Simulation summary

Bi2Te3 [#5]; HSE12; calculated E_gap: 0.97 eV [experimental value: Bi2Te3 (phase not stated): band gap 0.13 eV (single crystal, 298 K, indirect, from absorption edge shape, optical transmission)]
In2BiSb [#11], under biaxial strain of +1.5% in the (100) plane, other dimensions fixed; HSE06; calculated E_gap: 0.00 eV
ordered GaSbTe2.5Se0.5 [#1], at the lattice parameters of Ga2Al2Te5Se; HSE06; calculated E_gap: 0.74 eV
FeSeSN3Cl2 [P-1]; rev-vdW-DF2; calculated E_gap: 0.19 eV
W3Ru2Ni [#123]; HSE03; calculated E_gap: 0.00 eV
Au2Ag6Bi [Immm]; r2SCAN-L; calculated E_gap: 0.00 eV
hexagonal diamond Si, strained +0.75% in shear between [11-20] and [0001]; sX-LDA; calculated E_gap: 0.65 eV [experimental value: unstrained Si (4-layer polytype, P63/mmc): band gap 1.2 eV (optical transmission)]
C2H9N4O4As [#9], under 1 GPa pressure; r2SCAN+D3(BJ)-ATM; calculated E_gap: 5.35 eV
ordered K0.5Na0.5TlCl4 [#82], uniaxial ε_[100] = -3%, ε⊥ = 0; HSE06; calculated E_gap: 3.44 eV
YTaN2O [Fmmm]; HSE06; calculated E_gap: 1.82 eV [experimental value: YTaN2O (alloy, Pnma): band gap 2.1 eV (diffuse reflectance)]
Ir2Rh4Al3Ge3 [#47]; r2SCAN; calculated E_gap: 0.00 eV
Mg2SiTe4 [I-42m]; RS-DDH; calculated E_gap: 2.55 eV
TiMo3W2PtIr [#6]; r2SCAN+SOC; calculated E_gap: 0.00 eV
TbFe4Au [#216]; PBEsol; calculated E_gap: 0.00 eV
Cs2ThCl6 [#225]; HSE06; calculated E_gap: 6.62 eV
ordered W1.5Mo0.5CuCo5 [#123], under 7.5 GPa pressure; r2SCAN; calculated E_gap: 0.00 eV
ZnSiO3 [Pnma], on the lattice of ZnGeO3; HSE06; calculated E_gap: 4.41 eV
ZrTiCoIn [#99]; PBEsol+DMFT; calculated E_gap: 0.00 eV
WC [#129]; HSE06; calculated E_gap: 0.00 eV [experimental value: WC (P-6m2): band gap 0 eV (a metal, no gap)]
MgSnZn2O4 [#25]; revM06; calculated E_gap: 3.61 eV
Ge2ZnO3 [#11]; HLE16; calculated E_gap: 1.95 eV
C2H10N2OTe3W [#14]; HSE06+D3; calculated E_gap: 1.91 eV
TiBrI2 [#40], uniaxial strain ∥ [010]: +1%; rVV10; calculated E_gap: 0.00 eV
Co8InSiAl6 [#69], ferromagnetically ordered; mBEEF; calculated E_gap: 0.00 eV